Simulation summary

[r2SCAN+rVV10] orthorhombic ScS2 in Immm: volume per atom = 19.1 Å³/atom
[r²SCAN] rhombohedral Mn3Ti2Si in R-3m: bulk modulus K = 113 GPa
[r2SCAN+DMFT on the frontier bands at 600 K] pyrochlore V2Lu2O7, bands: r2scan, kelvin: 600: instantaneous local magnetic moment along one axis from DMFT on the frontier bands = 1 μB
[r2SCAN+rVV10] monoclinic Mg2S2O4 in P21/c: crystal density = 2.62 g/cm3, decomposition energy ΔEd (compound minus competing phases) = 103 meV per atom, cohesion energy = 4.64 eV per atom
[r²SCAN] monoclinic Rh2BaSiS6 in C2/m: crystal density = 4.22 g/cm3, decomposition energy ΔEd (compound minus competing phases) = 147 meV per atom, cohesion energy = 4.48 eV per atom
[r²SCAN] orthorhombic Sn2MoNb in Pmma: net spin moment = 0.00 μ_B/atom
[r2SCAN+U] cubic W5O12 in P213: energy advantage of parallel spin alignment over the best alternative arrangement = -18 meV per magnetic atom
[r²SCAN] tetragonal CrSrN2 in I-42d: bulk modulus K = 115 GPa
[r2SCAN+rVV10] Mo5O14Cl2 in Cm: bulk modulus K = 40 GPa
[r²SCAN] CuHfVO5 in P21/c: crystal density = 7.27 g/cm3, decomposition energy ΔEd (compound minus competing phases) = 71 meV per atom, cohesion energy = 6.20 eV per atom
[r2SCAN+U] orthorhombic perovskite lanthanum chromite: E_f = -3.20 eV per atom [expt.: formation enthalpy -1536 kJ/mol (298.15 K, from solid-state cell emf measured at 875-1175 K)]
[r²SCAN] tetragonal PdFe4Mn3 in P4mm: volume per atom = 13.3 Å³/atom
[r2SCAN+U] monoclinic RuTiO4 in P21/c: crystal density = 5.59 g/cm3, decomposition energy ΔEd (compound minus competing phases) = 40 meV per atom
[r²SCAN] orthorhombic Cr4B in Cmcm: volume per atom = 11.0 Å³/atom
[GGA-PBEsol] orthorhombic NiNbAs in Pnma: volume per atom = 13.9 Å³/atom
[r²SCAN] RbTiF4 in P4/nmm, (101) surface: surface energy σ = 0.45 J m-2
[r2SCAN+rVV10] trigonal V2NbSe6 in P-31m: E_f = -0.89 eV per atom
[r2SCAN+U] orthorhombic Fe2SiO8P in Pmma: bulk modulus K = 106 GPa
[r²SCAN] monoclinic SnSrC in P21/c: E_f = -0.47 eV per atom
[r²SCAN] orthorhombic Sc4B3Bi in Cmmm: calculated bandgap energy = 0.00 eV
[r²SCAN] orthorhombic CaSr4Si2 in Pnma (remark: the magnetic order is undecided): net spin moment = 0.10 μ_B/atom
[HSE] Dy2MoO5 in P2/m (remark: 4f levels left out): calculated bandgap energy = 1.55 eV
[r2SCAN+rVV10] orthorhombic TiTeF8 in Pnma: volume per atom = 14.6 Å³/atom
[r²SCAN] PtAu2ZrO5 in C2: calculated bandgap energy = 1.04 eV
[r2SCAN+rVV10] monoclinic URb3Te4 in P2/c: modulus of elasticity in shear = 9 GPa, modulus of elasticity = 24 GPa
[r²SCAN] TcAg2Zn in P-3m1 (remark: the magnetic order is undecided): net spin moment = 0.00 μ_B/atom
[r²SCAN] tetragonal Si3As16 in I-42d: volume per atom = 50.4 Å³/atom
[r2SCAN+rVV10] cubic VSe2 (vanadium diselenide) in Pa-3: energy advantage of parallel spin alignment over the best alternative arrangement = 16 meV per magnetic atom
[r2SCAN+DMFT at 600 K, paramagnetic] ScVO3 in Pnma, double counting: following, bands: r2scan, kelvin: 600: DMFT long-time local moment along one axis in the paramagnetic state, maximum over sites = 1.91 μB
[r²SCAN] tetragonal PdFe5 in P4/nmm (remark: the magnetic order is undecided): maximum local moment m_max = 3.16 μB, Js = 0.00 T, absolute value of the spin polarization at EF = 0.00 %, energy advantage of parallel spin alignment over the best alternative arrangement = -2 meV per magnetic atom
[r2SCAN+rVV10] monoclinic ScFe2SbS5 in P21/c: calculated minimum direct energy gap = 0.50 eV
[r²SCAN] TiMn3C in P4/nmm: crystal density = 5.98 g/cm3, decomposition energy ΔEd (compound minus competing phases) = 27 meV per atom, cohesion energy = 4.76 eV per atom, total DOS at the Fermi energy = 0.41 per eV per atom